First-principles data

PBEsol predicts that orthorhombic Ti3N4 (Pnma, no. 62) has a bulk elastic modulus of 236 GPa. Measurements on Ti3N4 (I-43d) find a bulk modulus of 290 GPa (X-ray P-V equation of state in a diamond anvil cell).

PBEsol gives TiOsFeAl (F-43m) a bulk elastic modulus of 222 GPa.

PBEsol gives Ba2Fe2OSe2Cl2 (I4/mmm) a bulk elastic modulus of 61 GPa.

LDA gives LiZnBN2 (I-4m2) a bulk elastic modulus of 107 GPa.

MACE-MPA-0 (machine-learned potential) gives La2Fe2Ag (Cmmm) a bulk elastic modulus of 47 GPa.

vdW-DF3-opt1 predicts that orthorhombic CsCN (Pmmn, no. 59) has a bulk elastic modulus of 15 GPa.

r²SCAN+rVV10 predicts that SnPtS4 (C2/m) has a bulk elastic modulus of 46 GPa.

PBEsol predicts that Zn2Ga2N2SO (Pm) has a bulk elastic modulus of 133 GPa.

HSE06 predicts that orthorhombic PtCo5TaTi (Pmm2, no. 25) has a bulk elastic modulus of 264 GPa.

MACE-MPA-0 (machine-learned potential) predicts that rhombohedral BiInLi2Cl6 (R-3, no. 148) has a bulk elastic modulus of 15 GPa.

SevenNet-l3i5 (machine-learned potential) predicts that tetragonal Mn8Ir (I4/mmm, no. 139) (remark: not the ground state) has a bulk elastic modulus of 334 GPa.

PBEsol gives hexagonal Ag3Sr (P63/mmc, no. 194) a bulk elastic modulus of 44 GPa.

r2SCAN predicts that Mn5Pt (P-62m) (on the lattice of Mn5Ni) has a bulk elastic modulus of 435 GPa.

MACE-MPA-0 (machine-learned potential) predicts that hexagonal Y2CN2O2 (P63/mmc, no. 194) has a bulk elastic modulus of 120 GPa.

PBEsol predicts that rhombohedral Mn3NbHf2 (R-3m, no. 166) has a bulk elastic modulus of 184 GPa.

PET-OMat-S (machine-learned potential) gives tetragonal Zn4Ag5 (I4/mmm, no. 139) a bulk elastic modulus of 80 GPa.

PBEsol gives tetragonal Au3Li2Ce (P4/mmm, no. 123) a bulk elastic modulus of 70 GPa.

PBEsol predicts that BaAg2 (Cmmm) has a bulk elastic modulus of 39 GPa.

PBEsol predicts that trigonal TiCaSeO6 (P312, no. 149) (on the lattice of CaGeSeO6) has a bulk elastic modulus of 131 GPa.

MACE-MPA-0 (machine-learned potential) predicts that tetragonal CuCo2W (I4/mmm, no. 139) has a bulk elastic modulus of 246 GPa.

rVV10 gives C34H24S2 (C2/c) a bulk elastic modulus of 15 GPa.

HSE06 predicts that tetragonal BeMg3N2O (P4/mmm, no. 123) has a bulk elastic modulus of 138 GPa.

PET-OMat-S (machine-learned potential) predicts that trigonal InNi2CoSb (P3m1, no. 156) has a bulk elastic modulus of 125 GPa.

LDA gives BeO (Fm-3m) a bulk elastic modulus of 270 GPa. Experimentally, BeO (wurtzite (B4), P63mc) has a bulk modulus of 249 GPa (300 K, ultrasonic).